Calculated properties

formula  symmetry  system  theory  remark  result  measured
Ga3Ti  Pm-3m  neutral Ti_Ga, 32-atom host supercell  rVV10  -  average DOS within approximately ±0.4 eV of the Fermi level 0.522 states/eV per atom  -
Li2CuO2 (lithium cuprate)  Immm  (010) surface plane, film thickness 5.5 Å  DFT (PBEsol)  -  work function 3.29 eV  -
diamond cubic silicon  -  (001) surface plane, H-terminated 10.9 Å slab  HSE06@PBE  -  valence band maximum below the vacuum level 5.35 eV  -
monoclinic zirconium dioxide  P2_1/c  (010) surface plane, film thickness 5.2 Å  DFT-LDA  doubtful: it includes the strain energy of another functional's geometry  surface formation energy 2.67 J m-2  ZrO2 (monoclinic, P21/c): mean surface energy = 1.9 J/m² (surface enthalpy, derived from calorimetric data)
AlH3  Fd-3m  -  HSE06@PBE  -  computed widest gap in the density of states around EF 4.142 eV; computed HOMO-LUMO gap 4.142 eV  AlH3 (R-3c): optical gap = 3.72 eV (powder, UV-vis diffuse reflectance absorption edge)
TiSiC2  P3m1  Nb_Ti (site 1 of 2), 1-in-8 replacement  DFT (PBE)  doubtful  total spin moment per cell 0.016 μB; largest atomic spin magnetic moment 0.001 μB  -
InAlGa2O6  Cm  -  AM05  -  conduction-band effective mass 0.24 m0  -
rock-salt tin antimonide  -  (001) surface plane, film thickness 6.2 Å  PET-OMat-S (machine-learned potential)  -  surface formation energy 0.14 J m-2  -
GaP (gallium phosphide)  C2/m  -  r2SCAN meta-GGA  -  computed band gap 1.03 eV  GaP (zincblende, F-43m): band gap = 2.2 eV (300 K)
Co2BeSi  Fm-3m  (110) surface plane, film thickness 9.4 Å  DFT (PBEsol)  -  surface formation energy 2.65 J m-2  -
chalcopyrite ZnSnP2  I-42d  (110) surface, 6.0 Å film  DFT (PBEsol)  -  mean nearest-neighbour distance 2.378 angstrom; extent of the slab's atomic coordinates along the surface normal 4.419 angstrom; shortest interatomic contact 2.319 angstrom  -
ilmenite-type ZnTiO3  R-3  (0001) surface, 4.6 Å film  HSEsol  -  CBM depth below vacuum 2.45 eV  -
AgInTe2 (silver indium telluride)  R3m  (11-20) surface plane, film thickness 7.0 Å  DFT (PBE)  -  mean nearest-neighbour distance 2.759 angstrom; extent of the slab's atomic coordinates along the surface normal 5.326 angstrom; shortest interatomic contact 2.718 angstrom  -
Ge3Si  Pmn21  B substituting for Si, 1 in 8  DFT (PBEsol)  -  a 3.901 angstrom; lattice parameter b 6.477 angstrom; unit-cell parameter c 6.765 angstrom; average distance from the dopant site to its 4 nearest neighbors 2.114 angstrom; volume change per atom -2.745 %  -
MnVP  P4/nmm  (100) surface plane, film thickness 3.5 Å  revPBE  doubtful  average DOS within approximately ±0.2 eV of the Fermi level 1.051 states/eV per atom; spin polarisation of the electronic states near the Fermi level -21.21 %; largest atomic spin magnetic moment 3.418 μB  -
Mg2ZnO3  Immm  -  PBE0@PBE  -  computed smallest direct gap 5.626 eV  -
SnSiGe2  P6_3mc  (10-10) surface plane, H-terminated 3.6 Å slab  BLYP  -  valence band maximum below the vacuum level 4.54 eV  -
Li4NH  I41/a  (001) surface, 9.8 Å film  DFT (PBEsol)  -  surface formation energy 0.88 J m-2  -
delta-AuSn  P63/mmc  Pd substituting for Au, 25% Pd  rev-vdW-DF2  -  average DOS within approximately ±0.4 eV of the Fermi level 0.369 states/eV per atom  -
Ti3Co3Ge2Si  P3  Ga substituting for Ge (next to 6 Co and 3 Ti), 1 in 6  DFT-LDA  -  average DOS within approximately ±0.4 eV of the Fermi level 0.761 states/eV per atom  -
cubic zirconium nitride  -  (001) surface plane, film thickness 6.9 Å  DFT-LDA  doubtful: it includes the strain energy of another functional's geometry  surface formation energy 1.82 J m-2  -
NaCl  -  (001) film, about 14 Å thick, with Ag for the outermost Na  DFT-LDA  -  valence band maximum below the vacuum level 5.99 eV  -
BPS4 (boron thiophosphate)  I-4  Ge_B, 1-in-5 replacement  HSE06@PBE  -  computed widest gap in the density of states around EF 2.072 eV; computed HOMO-LUMO gap 0.652 eV; total spin moment per cell 0.993 μB; largest atomic spin magnetic moment 0.142 μB  undoped BPS4 (alloy, Ibam): band gap = 3.3 eV (UV-vis-NIR spectroscopy)
Al2Ti  Fm-3m  (111) surface, 10.7 Å film  vdW-DF-cx  doubtful: the cells may differ in a second way, such as a distortion that only some of them made, so their differences needn't come from the stated change  work function 2.90 eV  -
Li2BaGeS4  I-42m  (100) surface plane, film thickness 6.7 Å  r2SCAN meta-GGA  -  computed smallest direct gap 3.144 eV  bulk Li2BaGeS4 (I-42m): band gap = 3.66 eV (powder)
FeCl3 (ferric chloride)  -  two-dimensional crystal  DFT (PBEsol)  not the ground state; doubtful: it includes the strain energy of another functional's geometry  formation enthalpy -0.75 eV per atom  -
Si2GeSn  P3m1  -  MS2  -  average DOS within approximately ±0.4 eV of the Fermi level 0.069 states/eV per atom  -
HfZrGeTiO8  I-4  Nb_Hf, 1-in-4 replacement  DFT (PBEsol)  doubtful  largest atomic spin magnetic moment 0.499 μB  -
GaInPAs  P3m1  -  DFT (PBEsol)  -  a 4.063 angstrom; unit-cell parameter c 20.16 angstrom  -
ScGe2SbSe5  P3m1  two-dimensional crystal, 2-layer  vdW-DF-cx  doubtful  work function 3.98 eV  -
Ge5C  P-1  neutral C vacancy, 24-atom cell, Ge-rich  DFT (PBE)  -  E_form 1.11 eV  -
CsGeBr2Cl  Cm  (010) surface plane, film thickness 8.0 Å  r2SCAN meta-GGA  -  surface formation energy 0.09 J m-2  -